First-principles data

WC gives TaV3 in Fm-3m a density of states within about 0.4 eV of the Fermi level of 1.551 states/eV per atom. GGA-PBEsol predicts that Al<sub>3</sub>As<sub>2</sub>Sb in I-4m2 (remark: doubtful) has a static dielectric constant of 12.5. GGA-PBEsol gives ZrPtGe in F-43m a lattice constant a of 6.128 Å, a density of 10.36 g/cm³, a mean distance to the nearest neighbour of 2.653 Å, a shortest distance from Zr to its first shell of neighbours of 2.653 Å and a longest distance from Zr to its first shell of neighbours of 2.653 Å. GGA-PBEsol predicts that wurtzite AlN in P63mc (at 8 GPa) has a change in volume of -3.638 %. r²SCAN predicts that ZrTi2NbN4 in P4mm has a density of states within about 0.2 eV of the Fermi level of 0.405 states/eV per atom, a shear modulus (Hill average) of 167.0 GPa, a Young's modulus (Hill average) of 418.5 GPa, an elastic constant C11 of 497.1 GPa, an elastic constant C12 of 231.5 GPa and an elastic constant C13 of 132.0 GPa. GGA-PBEsol gives HfZrCSi in P4/mmm a volume of 15.6 Å³/atom. GGA-PBEsol gives purple plague (AuAl<sub>2</sub>) in Fm-3m (remark: without LO-TO splitting) a highest zone-center phonon of 265 cm-1. GGA-PBEsol predicts that SiO<sub>2</sub> in I4<sub>1</sub>/amd has a density of 3.873 g/cm³, a mean distance to the nearest neighbour of 1.760 Å, a lattice constant a of 3.494 Å, a lattice constant c of 8.439 Å and a shortest distance from Si to another atom of 1.760 Å. As measured, SiO2 (tridymite, orthorhombic) has a density of 2.27 g/cm³. GGA-PBEsol gives BaSr3Cl8 in Pm-3m a longitudinal speed of sound in a polycrystal of 4.098 km/s, a transverse speed of sound in a polycrystal of 2.062 km/s and an elastic Debye temperature of 225.3 K. r²SCAN gives BaCu<sub>2</sub>Se<sub>2</sub> in I4/mmm ((001) plane strained biaxially by -0.5%) a volume of 21.4 Å³/atom. Experiment gives unstrained BaCu2Se2 (I4/mmm) a volume of 21.52 Å³/atom (diffraction). r²SCAN predicts that half-Heusler ZrCoSb in F-43m (on the lattice of ZrCoBi) has a calculated band gap of 1.16 eV. GGA-PBEsol predicts that ordered InP<sub>0.5</sub>As<sub>0.5</sub> in P-4m2 has a shear modulus (Hill average) of 28.52 GPa, a Young's modulus (Hill average) of 73.90 GPa, an elastic constant C11 of 104.7 GPa, an elastic constant C12 of 29.24 GPa, an elastic constant C13 of 47.59 GPa and an elastic constant C33 of 83.91 GPa. r²SCAN gives NiCuAl<sub>2</sub> in P-6m2 a density of states within about 0.2 eV of the Fermi level of 0.368 states/eV per atom. GGA-PBEsol gives ordered In<sub>0.5</sub>Ga<sub>0.5</sub>N in P-4m2 (+2% biaxial strain parallel to (110), zero out-of-plane strain) an energy relative to the unstrained cell of 10.80 meV/atom and a mean in-plane stress, positive in tension of 6.331 GPa. GGA-PBEsol predicts that wurtzite ZnO in P63mc (at 6 GPa) has a calculated band gap of 0.73 eV. In experiments on ZnO (P63mc) at ambient pressure, the band gap is 3.3 eV (298 K). GGA-PBEsol gives ordered Cd<sub>0.5</sub>Zn<sub>0.5</sub>S in P-4m2 a hole mass (harmonic mean over directions) of 0.311 m_e. PET-OMAD-S (machine-learned potential) predicts that oldhamite (CaS) has a bulk modulus of 62 GPa. Experimentally, it has a bulk modulus of 64 GPa. GGA-PBEsol gives tetragonal BaO<sub>2</sub> in I4/mmm (5 GPa) a volume of 15.2 Å³/atom. In experiments on BaO2 (I4/mmm) at ambient pressure, the volume is 16.33 Å³/atom (diffraction). GGA-PBEsol gives BaCu<sub>2</sub>S<sub>2</sub> in I4/mmm ((001) plane strained biaxially by -1.5%) an energy relative to the unstrained cell of 4.605 meV/atom. HSE06@PBE predicts that half-Heusler LiZnAs ((001) plane strained biaxially by -3%) has a calculated smallest direct gap of 1.686 eV. Measurements on unstrained LiZnAs (F-43m) find a band gap of 1.51 eV. LAK predicts that Al2PSb in P-4m2 (+0.75% uniaxial strain along [001]) has a calculated smallest direct gap of 1.245 eV. PET-OMAD-S (machine-learned potential) gives Mg3PbSe4 in Pm-3m a bulk modulus of 54 GPa. MACE-MPA-0 (machine-learned potential) gives ordered Zr<sub>0.5</sub>Hf<sub>0.5</sub>N in P-6m2 (remark: without LO-TO splitting) a highest zone-center phonon of 605 cm-1. GGA-PBEsol gives AlB2-type NbB<sub>2</sub> a density of 6.967 g/cm³, a mean distance to the nearest neighbour of 2.001 Å, a lattice constant a of 3.094 Å, a lattice constant c of 3.292 Å and a mean distance from the Nb site to its 12 nearest neighbours of 2.429 Å. Measurements on it find a density of 6.97 g/cm³ (hexagonal) and a = 3.086 Å (hexagonal).